triclinic C12H10Cl2HgN2O4 (space group No. 2), -1.5% equibiaxial strain in (001); r²SCANh; calculated band gap 3.5 eV
monoclinic CsAlS2 (space group No. 15), using the CsAlSe2 cell parameters; RS-DDH; calculated band gap 5.2 eV
Na2LaYSe4 (space group P2/m); HSE06; calculated band gap 2.8 eV
Rb2TeO2F4 (space group I4/m); PBEsol; calculated band gap 3.2 eV
tetragonal Ga2PAs (space group No. 115), using the In2PAs cell parameters; HSE06; calculated band gap 0.0 eV; vs lab value: unstrained GaP0.5As0.5 (alloy, F-43m): band gap = 2.05 eV
tetragonal LiBGeS4 (space group No. 82), I-4 ordered phase, 100% dissimilar pairs; r²SCANh; calculated band gap 3.6 eV
monoclinic TiSn3S4Se4 (space group No. 6); rev-vdW-DF2; calculated band gap 0.0 eV
monoclinic C7H5Bi (space group No. 7); DD-PBE0; calculated band gap 2.6 eV
rhombohedral Fe6Si (space group No. 166), nonmagnetic calculation; PBEsol; calculated band gap 0.0 eV
tetragonal carbon dioxide (space group No. 136), pressure: 1 GPa; vdW-DF3-opt1; calculated band gap 6.5 eV
hexagonal HfNi6Ge6 (space group No. 191), +1.5% equibiaxial strain in (0001); HSE12s+SOC; calculated band gap 0.0 eV
WNiGa (space group Cmmm), on the lattice of WNiAl; PBEsol; calculated band gap 0.0 eV
orthorhombic AuS2Cl (space group No. 20); HSE06+D3 (remark: doubtful: the k-points may have missed a band edge, or a crossing of bands); calculated band gap 1.7 eV
orthorhombic AlMo5 (space group No. 65); PBEsol; calculated band gap 0.0 eV
trigonal SrBa2Te3 (space group No. 164); DD-RSH-CAM; calculated band gap 2.7 eV
TiMoWO9 (space group P4mm); HSE06; calculated band gap 0.0 eV
monoclinic C14H20CuF12N2O2 (space group No. 13), pressure: 1.5 GPa; HSE06+D3(BJ); calculated band gap 3.8 eV
monoclinic Ca2MnBiO6 (space group No. 12), under uniaxial strain of -2.4% in the [010] direction; HSE06; calculated band gap 0.0 eV
rhombohedral strontium hexafluoroplumbate (space group No. 148); GAM; calculated band gap 3.6 eV
A15 tantalum; AM05; calculated band gap 0.0 eV; vs lab value: Ta (Im-3m): band gap = 0 eV (a metal, no gap)
trigonal YLuAl2O6 (space group No. 164); CAM-B3LYP; calculated band gap 8.6 eV
K3AsP2 (space group C2/c); DD-RSH-CAM; calculated band gap 1.5 eV
tetragonal LaAuTiO4 (space group No. 129), pressure: 9 GPa; r2SCAN; calculated band gap 0.0 eV
monoclinic C14H14Cl2N2O4Pt (space group No. 15), pressure: 6 GPa; HSE06+D3; calculated band gap 3.3 eV
monoclinic Ga2Hf2O7 (space group No. 12); GW (G₀W₀@HSE06); calculated band gap 5.0 eV
tetragonal Nb4W5 (space group No. 139); HSE06; calculated band gap 0.0 eV
hexagonal AuCoO2 (space group No. 194), under uniaxial strain of -0.75% in the [0001] direction; r²SCAN+rVV10; calculated band gap 0.6 eV
monoclinic Zr6B3N2 (space group No. 12), using the Zr6C3N2 cell parameters; r2SCAN; calculated band gap 0.0 eV
hexagonal CsNiF3 (space group P63/mmc), spins ferromagnetic; r²SCAN+rVV10; calculated band gap 3.2 eV
trigonal In5BP3Sb3 (space group No. 156); r2SCAN; calculated band gap 0.0 eV
cubic TiV4Nb (space group No. 216); HSE06; calculated band gap 0.0 eV
trigonal Mg4Cd2STe5 (space group No. 156); HSE03+SOC; calculated band gap 0.0 eV